DFT results

With DFT (PBEsol), we obtain for Fe4Co3Ni (space group No. 65) (-1% biaxial strain in the (001) plane) a mass per unit volume of 8.701 g cm⁻³, an average distance from each atom to its closest neighbor of 2.403 Å and a d_min(Fe–first shell) of 2.397 Å.
With PBE+D3(BJ), we obtain for TiReSe4 (space group No. 187) a mass per unit volume of 7.517 g cm⁻³, an average distance from each atom to its closest neighbor of 2.534 Å, a lattice parameter a of 3.395 Å, a cell parameter along the c axis of 12.17 Å and an average Ti-site bond length (6 nearest neighbors) of 2.545 Å.
Calculations on LiCu3Ru2S6 (space group No. 12) with DFT (PBE) yield a mass per unit volume of 4.246 g cm⁻³, an average distance from each atom to its closest neighbor of 2.230 Å, a lattice parameter a of 6.217 Å, a b of 10.82 Å, a cell parameter along the c axis of 7.273 Å and a β angle of the conventional unit cell of 108.8 °.
Calculations on WMo2TiSe8 (space group No. 187) with PBE+D3(BJ) yield a mass per unit volume of 7.303 g cm⁻³, an average distance from each atom to its closest neighbor of 2.533 Å, a lattice parameter a of 3.314 Å, a cell parameter along the c axis of 25.23 Å and an average Ti-site bond length (6 nearest neighbors) of 2.527 Å.
Calculations on TaSi4C3Ge2 (space group No. 160) with rev-vdW-DF2 yield a mass per unit volume of 5.643 g cm⁻³, an average distance from each atom to its closest neighbor of 2.098 Å, a lattice parameter a of 3.040 Å, a cell parameter along the c axis of 52.35 Å and a mean first-shell distance at the Ta site of 2.109 Å.
With DFT (PBEsol), we obtain for ReFe2Si (space group No. 225) a mass per unit volume of 11.62 g cm⁻³, an average distance from each atom to its closest neighbor of 2.474 Å, a lattice parameter a of 5.713 Å and an average Re-site bond length (8 nearest neighbors) of 2.474 Å.
With PBE+D3(BJ), we obtain for SnWS4 (space group No. 8) a mass per unit volume of 5.953 g cm⁻³, an average distance from each atom to its closest neighbor of 2.439 Å, a lattice parameter a of 11.62 Å, a b of 3.341 Å, a cell parameter along the c axis of 6.295 Å and a β angle of the conventional unit cell of 100.6 °.
With DFT (PBEsol), we obtain for ordered Mg0.875Zn0.125Se (space group No. 65) a mass per unit volume of 4.500 g cm⁻³, an average distance from each atom to its closest neighbor of 2.692 Å, a lattice parameter a of 7.679 Å, a b of 10.85 Å, a cell parameter along the c axis of 7.684 Å and an average Se-site bond length (6 nearest neighbors) of 2.715 Å.
With DFT (PBEsol), we obtain for BiNbO4 (space group No. 52) a mass per unit volume of 7.333 g cm⁻³, an average distance from each atom to its closest neighbor of 1.949 Å, a lattice parameter a of 5.694 Å, a b of 11.66 Å, a cell parameter along the c axis of 4.992 Å and a shortest Bi nearest-neighbor distance of 2.150 Å. In the lab, BiNbO4 (Pnna) shows a = 5.683, b = 11.717, c = 4.985 Å (diffraction, on the paper's own axes). In the lab, BiNbO4 (phase not stated) shows a density of 7.297 g/cm³ (from XRD lattice parameters).
Calculations on Pb2TiHfO6 (space group Amm2) with DFT (PBEsol) (remark: doubtful) yield a mass per unit volume of 9.169 g cm⁻³, a cell parameter along the c axis of 8.276 Å and an average Hf-site bond length (6 nearest neighbors) of 2.079 Å.
Calculations on Pb2Si6C5Ge3 (space group No. 156) with rev-vdW-DF2 yield a mass per unit volume of 5.610 g cm⁻³, an average distance from each atom to its closest neighbor of 2.112 Å, a lattice parameter a of 3.206 Å, a cell parameter along the c axis of 28.62 Å and a mean first-shell distance at the Pb site of 2.316 Å.
Calculations on LiCuO2 (space group Cmcm) with DFT (PBEsol) yield a mass per unit volume of 4.078 g cm⁻³, an average distance from each atom to its closest neighbor of 1.875 Å, a lattice parameter a of 3.190 Å, a b of 10.04 Å, a cell parameter along the c axis of 5.215 Å and a shortest Cu nearest-neighbor distance of 1.812 Å.
With DFT (PBEsol), we obtain for TlAlPAs (space group No. 9) a mass per unit volume of 5.663 g cm⁻³, an average distance from each atom to its closest neighbor of 2.452 Å, a lattice parameter a of 8.253 Å, a b of 8.251 Å, a cell parameter along the c axis of 7.104 Å and a β angle of the conventional unit cell of 125.1 °.
With DFT (PBE), we obtain for Sc2InBN4 (space group No. 65) a mass per unit volume of 5.167 g cm⁻³, an average distance from each atom to its closest neighbor of 2.041 Å, a lattice parameter a of 6.283 Å, a b of 9.524 Å, a cell parameter along the c axis of 2.917 Å and an average B-site bond length (6 nearest neighbors) of 2.090 Å.
Calculations on B1 RbBr with DFT (PBE) yield a mass per unit volume of 3.173 g cm⁻³, an average distance from each atom to its closest neighbor of 3.511 Å, a lattice parameter a of 7.022 Å and an average Br-site bond length (6 nearest neighbors) of 3.511 Å. In experiments on it, the density is 3.35 g/cm³ (cubic, 298 K) and a = 6.889 Å (fcc, 298 K).
With DFT (PBEsol), we obtain for NiAs-type FeTe (started as Pnma) a mass per unit volume of 8.813 g cm⁻³, an average distance from each atom to its closest neighbor of 2.557 Å, a lattice parameter a of 4.005 Å, a cell parameter along the c axis of 4.978 Å and a shortest Fe nearest-neighbor distance of 2.489 Å. When it is measured, a = 3.81, c = 5.66 Å (NiAs type (B8)). When FeTe (P4/nmm) is measured, the density is 6.8 g/cm³.
Calculations on ZnTlScO4 (space group No. 160) with DFT (PBE) yield a mass per unit volume of 6.597 g cm⁻³, an average distance from each atom to its closest neighbor of 2.071 Å, a lattice parameter a of 3.488 Å, a cell parameter along the c axis of 27.14 Å and an average Sc-site bond length (5 nearest neighbors) of 2.058 Å.
With DFT (PBEsol), we obtain for rock-salt BaSe a mass per unit volume of 5.113 g cm⁻³, an average distance from each atom to its closest neighbor of 3.275 Å, a lattice parameter a of 6.550 Å and an average Ba-site bond length (6 nearest neighbors) of 3.275 Å. As measured, it has a density of 5.02 g/cm³ (B1) and a = 6.59 Å (powder, X-ray diffraction).
Calculations on MgGeO2 (space group No. 38) with rev-vdW-DF2 yield a mass per unit volume of 4.530 g cm⁻³, an average distance from each atom to its closest neighbor of 2.001 Å, a lattice parameter a of 3.027 Å, a b of 3.100 Å, a cell parameter along the c axis of 10.07 Å and an average Ge-site bond length (5 nearest neighbors) of 2.149 Å.
With DFT (PBE), we obtain for YBO3 (space group R-3c) a mass per unit volume of 5.772 g cm⁻³, an average distance from each atom to its closest neighbor of 1.861 Å, a lattice parameter a of 4.955 Å, a cell parameter along the c axis of 11.99 Å and an average B-site bond length (6 nearest neighbors) of 1.755 Å.
Calculations on Ba2SrZr3O9 (space group P4/mmm) with DFT (PBE) yield a mass per unit volume of 5.763 g cm⁻³, an average distance from each atom to its closest neighbor of 2.274 Å, a lattice parameter a of 4.215 Å, a cell parameter along the c axis of 12.65 Å and a mean first-shell distance at the Zr site of 2.105 Å.
Calculations on Sr2GaTaO6 (space group Fm-3m) (+2% biaxial strain in the (110) plane) with DFT (PBEsol) yield a mass per unit volume of 6.885 g cm⁻³, an average distance from each atom to its closest neighbor of 2.135 Å, a d_min(Ta–first shell) of 1.981 Å, a longest Ta–X distance (X = first-shell neighbor) of 1.996 Å and a lattice strain perpendicular to the (110) planes of -1.367 %.
Calculations on PbB2GeO6 (space group R-3) with DFT (PBEsol) yield a mass per unit volume of 5.986 g cm⁻³, an average distance from each atom to its closest neighbor of 1.549 Å, a lattice parameter a of 4.804 Å, a cell parameter along the c axis of 16.55 Å and an average Ge-site bond length (6 nearest neighbors) of 1.896 Å.
Calculations on PtPdSi2 (space group Pmn21) with DFT (PBE) yield a mass per unit volume of 9.761 g cm⁻³ and an average distance from each atom to its closest neighbor of 2.446 Å.